Simulation summary

Q: What does PBEsol give for trigonal NiCuAl (P3m1, trigonal)?
A: The electron-phonon resistivity at 300 K is 7.8 μΩ-cm.

Task: estimate the PBEsol result for NiAs-type IrSn (remark: doubtful).
Answer: electron-phonon resistivity at 300 K 9.7 μΩ-cm

Q: What does r²SCAN give for delta′-NbN (P63/mmc) (-2% biaxial strain in the (0001) plane)?
A: The electron-phonon resistivity at 300 K is 18.0 μΩ-cm.
Experimentally, unstrained NbN (cubic, Fm-3m) has a resistivity of 58 μΩ cm.

Task: estimate the r²SCAN result for rock-salt ScAs (Fm-3m) (-1% biaxial strain in the (001) plane).
Answer: electron-phonon resistivity at 300 K 16.1 μΩ-cm
In experiments on unstrained ScAs (Fm-3m), the resistivity is 219 μΩ cm (powder, 300 K, four-lead).

Q: What does r²SCAN give for beta-LiAl (Fd-3m)?
A: The electron-phonon resistivity at 300 K is 39.3 μΩ-cm.
In the lab, LiAl (Fd-3m) shows a resistivity of 21 μΩ cm (295 K).

Q: What does r²SCAN give for rock-salt TiN (Fm-3m, cubic) (under 3 GPa)?
A: The electron-phonon resistivity at 300 K is 16.0 μΩ-cm.
In the lab, TiN (Fm-3m) at ambient pressure shows a resistivity of 25 μΩ cm (bulk).

Q: What does PBEsol give for niccolite (NiAs) (-1.5% uniaxial strain parallel to [0001])?
A: The electron-phonon resistivity at 300 K is 17.3 μΩ-cm.
Measurements on unstrained NiAs (P63/mmc) find a resistivity of 34 μΩ cm (powder, 300 K, four-lead).

Q: What does r²SCAN give for Nb2AlC MAX phase (P63/mmc, hexagonal)?
A: The electron-phonon resistivity at 300 K is 16.1 μΩ-cm.
When it is measured, the resistivity is 39 μΩ cm (211 MAX phase, 300 K).

Q: What does r²SCAN give for hcp Hf (P63/mmc, hexagonal) (under 2 GPa)?
A: The electron-phonon resistivity at 300 K is 26.6 μΩ-cm.
In the lab, Hf (hcp, P63/mmc) at ambient pressure shows a resistivity of 33.7 μΩ cm (298 K, commercially pure, 0.2-3% Zr).

Task: estimate the r²SCAN result for AlB2-type YB2 (-2.4% biaxial strain parallel to (0001)).
Answer: electron-phonon resistivity at 300 K 13.0 μΩ-cm
When unstrained YB2 (P6/mmm) is measured, the resistivity is 39 μΩ cm (298 K).

Task: estimate the r²SCAN result for HfWAlC (P-6m2).
Answer: electron-phonon resistivity at 300 K 72.9 μΩ-cm

Q: What does PBEsol give for B2 W0.5Mo0.5 (Pm-3m, cubic)?
A: The electron-phonon resistivity at 300 K is 5.8 μΩ-cm.

Task: estimate the PBEsol result for orthorhombic VTiSi4 (F222, orthorhombic).
Answer: electron-phonon resistivity at 300 K 14.2 μΩ-cm

Task: estimate the r²SCAN result for hexagonal close-packed Lu.
Answer: electron-phonon resistivity at 300 K 50.6 μΩ-cm
As measured, Lu (P63/mmc) has a resistivity of 60 μΩ cm (hcp, 298 K).

Q: What does PBEsol give for Mo2AsB (P-6m2)?
A: The electron-phonon resistivity at 300 K is 21.1 μΩ-cm.

Q: What does PBEsol give for hcp Ag (P63/mmc, hexagonal) (+1% uniaxial strain parallel to [1-100])?
A: The electron-phonon resistivity at 300 K is 2.0 μΩ-cm.
In experiments on unstrained Ag (Fm-3m), the resistivity is 1.6 μΩ cm (300 K).

Q: What does r²SCAN give for bcc W (+1% biaxial strain parallel to (111))?
A: The electron-phonon resistivity at 300 K is 5.3 μΩ-cm.
As measured, unstrained W (Im-3m) has a resistivity of 5.5 μΩ cm (bulk value).

Task: estimate the r²SCAN result for tetragonal ZrScN2 (P4/mmm, tetragonal) (1/1 superlattice).
Answer: electron-phonon resistivity at 300 K 10.9 μΩ-cm

Q: What does r²SCAN give for cubic Pt7Sb (Fm-3m, cubic)?
A: The electron-phonon resistivity at 300 K is 58.4 μΩ-cm.

Q: What does PBEsol give for hexagonal Mo2CAl (P-6m2, hexagonal)?
A: The electron-phonon resistivity at 300 K is 25.5 μΩ-cm.

Q: What does PBEsol give for TaCoCuAl (P4mm)?
A: The electron-phonon resistivity at 300 K is 25.3 μΩ-cm.

Q: What does r²SCAN give for hcp Y (P63/mmc) (+1.5% biaxial strain in the (11-20) plane, other dimensions held)?
A: The electron-phonon resistivity at 300 K is 63.7 μΩ-cm.
In the lab, unstrained Y (hcp, P63/mmc) shows a resistivity of 57 μΩ cm (293 K).

Task: estimate the PBEsol result for D019 ZrNi3 (P63/mmc).
Answer: electron-phonon resistivity at 300 K 20.8 μΩ-cm

Q: What does PBEsol give for tetragonal ordered Hf0.25Zr0.5Ti0.25N (I-4m2, tetragonal)?
A: The electron-phonon resistivity at 300 K is 18.7 μΩ-cm.